Simulation summary

* CaSc4NiO8 (R3m): HSE12s calculated widest DOS gap near the Fermi level E_F 5.576 eV, calculated highest occupied to lowest unoccupied eigenvalue gap 5.576 eV, highest spin magnetic moment among all atomic sites 1.773 μB
* CdGaSbSe (R3m, No. 160), substitutional Ag impurity at the Cd site, 14.3% Ag: HSE06 calculated widest DOS gap near the Fermi level E_F 0.829 eV, calculated highest occupied to lowest unoccupied eigenvalue gap 0.000 eV
* ZrGe2O6 (C2/c, No. 15), substitutional La impurity at the Zr site, 1 in 4: HSEsol calculated widest DOS gap near the Fermi level E_F 4.945 eV, calculated highest occupied to lowest unoccupied eigenvalue gap 0.409 eV, net spin magnetic moment per cell 1 μB, highest spin magnetic moment among all atomic sites 0.344 μB
* Ca3MgO4 (P4/mmm, No. 123), substitutional S impurity at the O site (next to 6 Ca), 1 in 16: PBEsol calculated widest DOS gap near the Fermi level E_F 3.410 eV, calculated highest occupied to lowest unoccupied eigenvalue gap 3.410 eV
* MgCd4ZnTe6 (P3m1, No. 156): r²SCAN calculated widest DOS gap near the Fermi level E_F 1.345 eV, calculated highest occupied to lowest unoccupied eigenvalue gap 1.345 eV
* Ag2InAsTe4 (I-4, No. 82): HSE06 calculated widest DOS gap near the Fermi level E_F 1.069 eV, calculated highest occupied to lowest unoccupied eigenvalue gap 1.069 eV
* Na2BiInSe4 (P2/m, No. 10), neutral Na-on-In antisite defect, 32-atom cell: HSE06 calculated widest DOS gap near the Fermi level E_F 1.711 eV, calculated highest occupied to lowest unoccupied eigenvalue gap 0.000 eV
* MgTa2O6 (P42/mnm, No. 136), substitutional Si impurity at the O site (site 1 of 2), 1 in 24: r2SCAN-L calculated widest DOS gap near the Fermi level E_F 1.831 eV, calculated highest occupied to lowest unoccupied eigenvalue gap 0.885 eV [measured: undoped MgTa2O6 (P42/mnm): band gap 4.28 eV (absorption edge in optical transmission)]
* YP5 (P21/m), Hf substituting for Y, 1 in 6: HSE06 calculated widest DOS gap near the Fermi level E_F 0.638 eV, calculated highest occupied to lowest unoccupied eigenvalue gap 0.000 eV
* zinc-blende ZnSe (F-43m): PBEsol calculated widest DOS gap near the Fermi level E_F 1.239 eV, calculated highest occupied to lowest unoccupied eigenvalue gap 1.239 eV [measured: band gap 2.67 eV (300 K, direct)]
* Cd2Zn3Se5 (Cm), Fe substituting for Zn (site 1 of 2), 1 in 9: PBEsol (remark: doubtful) calculated widest DOS gap near the Fermi level E_F 0.547 eV
* SnPSe3 (P21/c, No. 14): r2SCAN+rVV10 calculated widest DOS gap near the Fermi level E_F 1.703 eV, calculated highest occupied to lowest unoccupied eigenvalue gap 1.703 eV [measured: band gap 1.73 eV (single crystal)]
* InGaAlN3 (P63mc, No. 186): HSE06 calculated widest DOS gap near the Fermi level E_F 2.108 eV, calculated highest occupied to lowest unoccupied eigenvalue gap 2.108 eV
* BiAlB2O6 (C2, No. 5), substitutional S impurity at the O site (site 2 of 3), 1 in 24: LDA calculated widest DOS gap near the Fermi level E_F 3.482 eV, calculated highest occupied to lowest unoccupied eigenvalue gap 3.482 eV
* Ag2HgSiSe2Te2 (C2, No. 5), neutral interstitial Ag, 32-atom cell: r²SCAN calculated widest DOS gap near the Fermi level E_F 0.258 eV, calculated highest occupied to lowest unoccupied eigenvalue gap 0.000 eV
* GaAl4As2Sb3 (I-4m2, No. 119), substitutional Zn impurity at the Ga site, 1 in 5: HSE06 calculated widest DOS gap near the Fermi level E_F 1.713 eV, calculated highest occupied to lowest unoccupied eigenvalue gap 0.000 eV
* Mg2PN3 (Cmc21, No. 36): BEEF-vdW calculated widest DOS gap near the Fermi level E_F 3.911 eV, calculated highest occupied to lowest unoccupied eigenvalue gap 3.911 eV [measured: band gap 5.3 eV (powder, N K-edge X-ray emission and absorption spectroscopy)]
* LiScPb2O6 (R3, No. 146): LDA calculated widest DOS gap near the Fermi level E_F 1.754 eV, calculated highest occupied to lowest unoccupied eigenvalue gap 1.310 eV
* orthorhombic perovskite ZnGeO3, substitutional Se impurity at the Zn site, 1 in 8: HSE06 calculated widest DOS gap near the Fermi level E_F 2.065 eV, calculated highest occupied to lowest unoccupied eigenvalue gap 1.459 eV
* ScZn2SbO6 (R3, No. 146), substitutional Sn impurity at the Sb site, 1 in 4: WC calculated widest DOS gap near the Fermi level E_F 2.689 eV, calculated highest occupied to lowest unoccupied eigenvalue gap 0.000 eV
* MgV2O2F8, neutral V vacancy in a sheet, 26-atom cell: HSE03 calculated widest DOS gap near the Fermi level E_F 2.189 eV, calculated highest occupied to lowest unoccupied eigenvalue gap 1.075 eV, net spin magnetic moment per cell 1 μB, highest spin magnetic moment among all atomic sites 0.636 μB
* SrHfV2O8 (C2/m, No. 12): HSE06 calculated widest DOS gap near the Fermi level E_F 4.695 eV, calculated highest occupied to lowest unoccupied eigenvalue gap 4.695 eV
* ZnSnSb2 (I-42d, No. 122), substitutional Ta impurity at the Sn site, 1 in 8: Hartree-Fock calculated widest DOS gap near the Fermi level E_F 5.336 eV, calculated highest occupied to lowest unoccupied eigenvalue gap 5.336 eV [measured: undoped ZnSnSb2 (chalcopyrite, I-42d): band gap 0.4 eV]
* low quartz (SiO2), substitutional Sb impurity at the Si site, 11.1% Sb: HSE06@PBE calculated widest DOS gap near the Fermi level E_F 3.420 eV, calculated highest occupied to lowest unoccupied eigenvalue gap 1.848 eV, net spin magnetic moment per cell 1 μB, highest spin magnetic moment among all atomic sites 0.200 μB [measured: undoped SiO2 (α-quartz, P3121): band gap 8.9 eV]
* K2MnH6 (Fm-3m): PBEsol calculated widest DOS gap near the Fermi level E_F 2.390 eV, calculated highest occupied to lowest unoccupied eigenvalue gap 2.390 eV
* Ba2SrHf2O7 (I4/mmm, No. 139): AK13 calculated widest DOS gap near the Fermi level E_F 4.527 eV, calculated highest occupied to lowest unoccupied eigenvalue gap 4.527 eV
* HfS3 (P21/m): DSH calculated widest DOS gap near the Fermi level E_F 2.279 eV, calculated highest occupied to lowest unoccupied eigenvalue gap 2.279 eV [measured: optical gap 1.95 eV (ZrSe3 type, diffuse reflectance spectroscopy)]
* MgPb7Se8 (P-1), In substituting for Pb (site 3 of 4), 1 in 14: r²SCAN calculated widest DOS gap near the Fermi level E_F 0.341 eV, calculated highest occupied to lowest unoccupied eigenvalue gap 0.000 eV
* HgZn5Se2Te4 (P3, No. 143), substitutional Bi impurity at the Se site (next to 4 Zn), 16.7% Bi: PBEsol calculated widest DOS gap near the Fermi level E_F 0.429 eV, calculated highest occupied to lowest unoccupied eigenvalue gap 0.000 eV
* Cd2HgZnTe4 (Pm, No. 6), neutral vacancy on the Te sublattice (next to 3 Cd and 1 Zn), 32-atom cell: HSE06 calculated widest DOS gap near the Fermi level E_F 1.514 eV, calculated highest occupied to lowest unoccupied eigenvalue gap 1.514 eV
* SnGeSi4N8 (I-4, No. 82), neutral Ge-on-Si antisite defect, 28-atom cell: B3LYP calculated widest DOS gap near the Fermi level E_F 4.535 eV, calculated highest occupied to lowest unoccupied eigenvalue gap 4.535 eV
* Nb4Pt5Sn5 (P1), Al substituting for Pt (7-fold site), 1 in 10: r2SCAN+rVV10 calculated widest DOS gap near the Fermi level E_F 0.441 eV, calculated highest occupied to lowest unoccupied eigenvalue gap 0.050 eV